First-principles data

* tetragonal FeCo15Ni4 (space group P4/mmm, #123): r2SCAN a-axis lattice constant 3.480 angstrom, unit-cell parameter c 17.82 angstrom, crystallographic density D_x 9.039 g/cm3, mean nearest-neighbor separation 2.457 angstrom, shortest center-to-vertex distance in the Fe coordination polyhedron 2.461 angstrom, distance from Fe to its farthest first-shell neighbor 2.561 angstrom
* monoclinic Bi3RuFe2O9 (space group C2/m, #12): r2SCAN a-axis lattice constant 5.658 angstrom, unit-cell parameter b 5.627 angstrom, unit-cell parameter c 11.95 angstrom, crystallographic density D_x 8.595 g/cm3, mean nearest-neighbor separation 2.028 angstrom, lattice angle β of the conventional cell 92.23 °
* rhombohedral Mo6Co7 (space group R-3m, #166): r2SCAN a-axis lattice constant 4.755 angstrom, unit-cell parameter c 25.57 angstrom, crystallographic density D_x 9.833 g/cm3, mean nearest-neighbor separation 2.469 angstrom; vs experiment: a = 4.762, c = 25.61 Å (μ)
* tetragonal BeTl2GeTe4 (space group I-42m, #121), ordered I-42m structure with 100% unlike-atom pairs: r2SCAN a-axis lattice constant 8.555 angstrom, unit-cell parameter c 6.670 angstrom, crystallographic density D_x 6.809 g/cm3, mean nearest-neighbor separation 2.729 angstrom
* Ta5NbS8 (space group Pm), at 1.5 GPa: r2SCAN a-axis lattice constant 9.575 angstrom, unit-cell parameter b 3.342 angstrom, unit-cell parameter c 9.583 angstrom, crystallographic density D_x 7.838 g/cm3, mean nearest-neighbor separation 2.470 angstrom, shortest center-to-vertex distance in the Ta coordination polyhedron 2.449 angstrom
* tetragonal Sc5Ag4In (space group P4/mmm, #123): r2SCAN a-axis lattice constant 3.434 angstrom, unit-cell parameter c 17.39 angstrom, crystallographic density D_x 6.246 g/cm3, mean nearest-neighbor separation 2.969 angstrom, shortest center-to-vertex distance in the In coordination polyhedron 3.097 angstrom, distance from In to its farthest first-shell neighbor 3.597 angstrom
* rhombohedral FePt (space group R-3m, #166): PBEsol a-axis lattice constant 2.686 angstrom, unit-cell parameter c 12.97 angstrom, crystallographic density D_x 15.42 g/cm3, mean nearest-neighbor separation 2.661 angstrom; vs experiment: FePt (tetraferroplatinum, tetragonal, P4/mmm): density = 15.16 g/cm³
* monoclinic Hf2VSe4Te2 (space group C2/m, #12), pressure: 3 GPa: r2SCAN+D3(BJ) a-axis lattice constant 13.90 angstrom, unit-cell parameter b 3.650 angstrom, unit-cell parameter c 8.711 angstrom, crystallographic density D_x 7.647 g/cm3, mean nearest-neighbor separation 2.629 angstrom, shortest center-to-vertex distance in the Se coordination polyhedron 2.548 angstrom
* Co2PdSi2 (space group P4/mbm): r2SCAN a-axis lattice constant 6.628 angstrom, unit-cell parameter c 2.626 angstrom, crystallographic density D_x 8.074 g/cm3, mean nearest-neighbor separation 2.378 angstrom
* ZnGaF5 (space group Immm), -1.5% uniaxial strain along [100]: HSE06 a-axis lattice constant 3.656 angstrom, unit-cell parameter b 6.364 angstrom, unit-cell parameter c 7.590 angstrom, crystallographic density D_x 4.327 g/cm3, mean nearest-neighbor separation 1.879 angstrom, shortest center-to-vertex distance in the F coordination polyhedron 1.828 angstrom
* trigonal Na2AgF3 (space group P-3m1, #164): HSE06 a-axis lattice constant 3.319 angstrom, unit-cell parameter c 8.477 angstrom, crystallographic density D_x 4.329 g/cm3, mean nearest-neighbor separation 2.349 angstrom
* orthorhombic ordered Nb3Al0.5Ga0.5C (space group Amm2, #38), (010) plane strained biaxially by +2%: r2SCAN a-axis lattice constant 8.637 angstrom, unit-cell parameter b 3.196 angstrom, unit-cell parameter c 11.03 angstrom, crystallographic density D_x 7.401 g/cm3, mean nearest-neighbor separation 2.302 angstrom, shortest center-to-vertex distance in the Nb coordination polyhedron 2.194 angstrom
* orthorhombic NiPtCuAl3 (space group Pmm2, #25): r2SCAN a-axis lattice constant 4.206 angstrom, unit-cell parameter b 4.212 angstrom, unit-cell parameter c 5.400 angstrom, crystallographic density D_x 6.913 g/cm3, mean nearest-neighbor separation 2.464 angstrom
* orthorhombic C3H5N3O8 (space group Cmc2_1, #36), (001) plane strained biaxially by -1%: r2SCAN+D3(BJ) a-axis lattice constant 13.84 angstrom, unit-cell parameter b 9.357 angstrom, unit-cell parameter c 5.766 angstrom, crystallographic density D_x 1.878 g/cm3, mean nearest-neighbor separation 1.178 angstrom, shortest center-to-vertex distance in the C coordination polyhedron 1.087 angstrom; vs experiment: C3H5N3O8 (Cmc21): a = 14.046, b = 9.607, c = 5.903 Å (293 K, diffraction, on the paper's own axes)
* tetragonal Zn2SnSe4 (space group I-4, #82): r2SCAN a-axis lattice constant 5.626 angstrom, unit-cell parameter c 11.35 angstrom, crystallographic density D_x 5.227 g/cm3, mean nearest-neighbor separation 2.479 angstrom
* orthorhombic CsSnI2Br (space group Pmmm, #47), Pmmm initial structure: r2SCAN a-axis lattice constant 4.576 angstrom, unit-cell parameter b 5.756 angstrom, unit-cell parameter c 8.405 angstrom, crystallographic density D_x 4.390 g/cm3, mean nearest-neighbor separation 3.268 angstrom, minimum Sn–neighbor distance d_min 2.878 angstrom
* trigonal ordered Ba0.5Sr0.5AgSb (space group P-3m1, #164): r2SCAN a-axis lattice constant 4.821 angstrom, unit-cell parameter c 8.989 angstrom, crystallographic density D_x 6.280 g/cm3, mean nearest-neighbor separation 3.040 angstrom
* tetragonal Sm2CrMoO8 (space group I-4m2, #119): PBEsol a-axis lattice constant 7.372 angstrom, unit-cell parameter c 6.472 angstrom, crystallographic density D_x 5.444 g/cm3, mean nearest-neighbor separation 1.844 angstrom, shortest center-to-vertex distance in the Cr coordination polyhedron 1.697 angstrom, distance from Cr to its farthest first-shell neighbor 1.697 angstrom
* trigonal Co3PtNi2 (space group P3m1, #156): PBEsol a-axis lattice constant 2.553 angstrom, unit-cell parameter c 12.18 angstrom, crystallographic density D_x 11.82 g/cm3, mean nearest-neighbor separation 2.444 angstrom
* orthorhombic C2H6S2 (space group P2_12_12_1, #19): r2SCAN+D3(BJ) a-axis lattice constant 5.367 angstrom, unit-cell parameter b 7.112 angstrom, unit-cell parameter c 11.70 angstrom, crystallographic density D_x 1.401 g/cm3, mean nearest-neighbor separation 1.192 angstrom, shortest center-to-vertex distance in the C coordination polyhedron 1.088 angstrom
* trigonal PbGe3C2 (space group P3m1, #156): r2SCAN a-axis lattice constant 3.674 angstrom, unit-cell parameter c 9.180 angstrom, crystallographic density D_x 6.951 g/cm3, mean nearest-neighbor separation 2.062 angstrom
* C10H22MgN4O16P4 (space group P-1), at 4 GPa: rVV10 a-axis lattice constant 6.939 angstrom, unit-cell parameter b 8.433 angstrom, unit-cell parameter c 8.907 angstrom, crystallographic density D_x 2.126 g/cm3, mean nearest-neighbor separation 1.184 angstrom, shortest center-to-vertex distance in the O coordination polyhedron 0.982 angstrom
* SrSnS3 (space group Pm-3m), at 12 GPa: r2SCAN a-axis lattice constant 4.775 angstrom, crystallographic density D_x 4.614 g/cm3, mean nearest-neighbor separation 2.585 angstrom, ⟨d_NN⟩ (Sr site, 12-fold coordination) 3.376 angstrom
* trigonal Ca2MgS3 (space group P-3m1, #164): PBEsol a-axis lattice constant 3.878 angstrom, unit-cell parameter c 9.489 angstrom, crystallographic density D_x 2.695 g/cm3, mean nearest-neighbor separation 2.719 angstrom
* tetragonal LaPd2GeSb (space group P4/nmm, #129): r2SCAN a-axis lattice constant 4.501 angstrom, unit-cell parameter c 10.41 angstrom, crystallographic density D_x 8.600 g/cm3, mean nearest-neighbor separation 2.738 angstrom
* triclinic AgAu5In4Sb4 (space group P-1, #2), pressure: 3 GPa: r2SCAN a-axis lattice constant 6.766 angstrom, unit-cell parameter b 6.793 angstrom, unit-cell parameter c 8.128 angstrom, crystallographic density D_x 10.41 g/cm3, mean nearest-neighbor separation 2.720 angstrom, shortest center-to-vertex distance in the In coordination polyhedron 2.737 angstrom
* ordered In0.75Ga0.25Te, sheet: r2SCAN a-axis lattice constant 4.270 angstrom, unit-cell parameter b 7.405 angstrom, mean nearest-neighbor separation 2.736 angstrom, geometric thickness (center to center of the outermost atoms) 5.532 angstrom, shortest center-to-vertex distance in the Ga coordination polyhedron 2.636 angstrom, distance from Ga to its farthest first-shell neighbor 2.722 angstrom
* rhombohedral Y3TiO6 (space group R3, #146): r2SCAN a-axis lattice constant 5.661 angstrom, unit-cell parameter c 14.47 angstrom, crystallographic density D_x 5.095 g/cm3, mean nearest-neighbor separation 2.127 angstrom
* rhombohedral Sc2SbSe (space group R-3m, #166), (11-20) plane strained biaxially by -2.4%: r2SCAN a-axis lattice constant 3.948 angstrom, unit-cell parameter c 19.29 angstrom, crystallographic density D_x 5.447 g/cm3, mean nearest-neighbor separation 2.740 angstrom, shortest center-to-vertex distance in the Se coordination polyhedron 2.710 angstrom, distance from Se to its farthest first-shell neighbor 2.782 angstrom
* monoclinic PdPtBi2O8 (space group P2/m, #10): PBEsol a-axis lattice constant 4.765 angstrom, unit-cell parameter b 6.669 angstrom, unit-cell parameter c 4.844 angstrom, crystallographic density D_x 9.143 g/cm3, mean nearest-neighbor separation 2.027 angstrom, lattice angle β of the conventional cell 90.63 °
* monoclinic V2Cr2C3 (space group C2/m, #12), (001) plane strained biaxially by +0.5%: r2SCAN a-axis lattice constant 9.683 angstrom, unit-cell parameter b 2.911 angstrom, unit-cell parameter c 5.017 angstrom, crystallographic density D_x 5.859 g/cm3, mean nearest-neighbor separation 1.968 angstrom, shortest center-to-vertex distance in the C coordination polyhedron 1.942 angstrom
* monoclinic Ba3Sr3Pb2SbGe3 (space group C2, #5), (010) plane strained biaxially by -1%: r2SCAN a-axis lattice constant 10.21 angstrom, unit-cell parameter b 12.34 angstrom, unit-cell parameter c 6.703 angstrom, crystallographic density D_x 5.749 g/cm3, mean nearest-neighbor separation 3.150 angstrom, shortest center-to-vertex distance in the Ge coordination polyhedron 2.871 angstrom